We ran HSE on orthorhombic ZnAlAsS (space group Pmn2₁, No. 31) and found that its theoretical band-gap energy is 2.55 eV.
When cubic Hf₃NbO (space group Pm-3m, No. 221) is calculated with r2SCAN+rVV10, the average volume per atom is 17.4 Å3/atom.
We ran RPA, on RPBE's structures on the (001) surface plane of orthorhombic Zr₃GaC (space group Cmcm, No. 63) and found that its adsorption energy of CO in the random phase approximation is -2.51 eV.
When monoclinic SrMg₉Al₃ (space group C2/m, No. 12) is calculated with r²SCAN, the magnetization M is 0.00 μB/atom.
When orthorhombic Hf₂NbMn₃ (space group Amm2, No. 38) is calculated with r²SCAN (remark: the magnetic order is undecided), the maximum magnetic moment on an individual atom is 3.26 μB, the saturation magnetic polarisation J_s is 0.00 T and the modulus of the electron spin polarization P(E_F) is 0.00 %.
When monoclinic PbGe₃Se₄ (space group Pm, No. 6) is calculated with G0W0@r2SCAN (with r2SCAN's spin-orbit coupling added), the theoretical E_g^dir (G0W0+SOC) is 1.45 eV and the theoretical E_g,dir − E_g (G0W0+SOC) is 0.43 eV.
We ran r²SCAN on the (21-32) surface plane of hexagonal BaPt₃In₂ (space group P6/mmm, No. 191) and found that its E_surf is 0.93 J/m^2.
When orthorhombic barium hexafluorozirconate (space group Cmme, No. 67) is calculated with r2SCAN, with faces that a learned potential relaxed and DFT didn't, the 5 nm particle formation energy from slabs optimized with a machine learning potential rather than DFT is -4.104 eV/atom.
We ran r²SCAN on interstitial B in Ba4AlSi3 (space group Pmm2) (remark: with the framework broken) and found that its B binding energy (one added atom) is -0.57 eV.
When hexagonal LaPt₄Zn₆ (space group P-6m2, No. 187) is calculated with RPBE (remark: −2.17 eV on another face), the Cl adsorption energy (RPBE) is -1.49 eV.
When tetragonal Ti₄MoC₄ (space group I4/m, No. 87) is calculated with the RPA on formation and cohesion (on r2SCAN's orbitals), the RPA cohesive energy is 6.65 eV/atom.
When the (101) surface plane of orthorhombic SmPdGa (space group Pnma, No. 62) is calculated with r²SCAN (remark: on (101), with the saddle 0.60 eV below the gas), the r²SCAN barrier height E_b for dissociative chemisorption of gaseous H₂S is 0.00 eV.
When triclinic Lu₂₄Cu₂₃GeO₇₂ (space group P-1, No. 2) is calculated with r2SCAN+U, the mass per unit volume is 8.79 g/cm^3 and the E_hull (compound itself excluded from the hull) is 75 meV atom⁻¹.
We ran r²SCAN on trigonal Ba₃Si₆O₁₂N₂ (space group P-3, No. 147) and found that its self-trapped hole (STH) level above E_v is 1.77 eV, its energy gain upon hole self-trapping is 0.71 eV and its depth of the self-trapped hole level on O is 0.00 eV.
When the (103) surface of Sm2Ru5Ga9 (space group I4/mmm) is calculated with r²SCAN, the work function Φ is 4.09 eV.
When orthorhombic Ta₄Ga₂N (space group Pbam, No. 55) is calculated with r2SCAN+rVV10, the K_0 is 217 GPa.
We ran r²SCAN on a V(N)⁰ center in tetragonal La₃Ir₂B₂N₃ (space group I4/mmm, No. 139) and found that its total magnetic moment change ΔM upon vacancy formation is 0.86 μB.
Experiment gives ScPd2Ga (Fm-3m) a volume of 15.97 Å³/atom (diffraction). We ran r²SCAN on ScPd2Ga (space group Fm-3m) and found that its average volume per atom is 15.9 Å3/atom.
As measured, CuGaTe2 (I-42d) has a formation enthalpy of -168.2 kJ/mol, or -0.4358 eV/atom. We ran r2SCAN+rVV10 on chalcopyrite copper gallium telluride and found that its ΔE_f is -0.32 eV/atom.
When monoclinic NbSeBr₃ (space group P2/c, No. 13) is calculated with r2SCAN+rVV10, the K_0 is 17 GPa.
We ran r²SCAN on trigonal Ti₃VGa₂N₂ (space group P3m1, No. 156) and found that its rigidity modulus is 123 GPa and its tensile modulus is 297 GPa.
When rhombohedral Rb₆SBr₄ (space group R-3c, No. 167) is calculated with r2SCAN+rVV10, the magnetization M is 0.00 μB/atom.
We ran RPBE on the (0001) surface plane of hexagonal Hf₂CP (space group P6₃/mmc, No. 194) (slab: large) and found that its H adsorption energy (RPBE) is -1.233 eV.
When hexagonal Sc₂Fe₃Os (space group P6₃/mmc, No. 194) is calculated with r²SCAN, the mass per unit volume is 8.21 g/cm^3, the E_hull (compound itself excluded from the hull) is 19 meV atom⁻¹, the energy of cohesion is 5.27 eV/atom and the D(E_F) is 0.34 per eV per atom.
We ran HSEsol on cubic Cs₁₆Ag₇SrNd₈Br₄₈ (space group Fm-3m, No. 225) (remark: 4f moments left out) and found that its magnetization M is 0.00 μB/atom.
We ran r²SCAN on orthorhombic MgNiGe (space group Pnma, No. 62) and found that its magnetization M is 0.00 μB/atom.
We ran r²SCAN on tetragonal LiRuGe₄ (space group I4/mcm, No. 140) and found that its K_0 is 94 GPa.
We ran r2SCAN+rVV10 on interstitial B in Hg3ZnSe4 (space group I-42m) and found that its B binding energy (one added atom) is -2.30 eV, its effective volume of one added boron atom is -2.1 Å^3 and its change in total magnetic moment of the cell on adding one B atom is 0.00 μB.
We ran r2SCAN+rVV10 on the (105) surface plane of orthorhombic Sc₂TiN (space group Immm, No. 71) and found that its E_surf is 1.71 J/m^2.
We ran HSE on cubic BaSr₇Ti₈O₂₄ (space group Pm-3m, No. 221) and found that its theoretical band gap with SOC is 3.30 eV.
When AlVO4 (space group Cmcm) is calculated with HSE, the average volume per atom is 10.8 Å3/atom.
We ran the study of adsorption in HSE06+D4 (starting from r2SCAN's structures) on the (100) surface plane of luzonite-type Ga₀.₇₅Al₀.₂₅As and found that its HSE06-D4 adsorption energy of CO is -0.27 eV.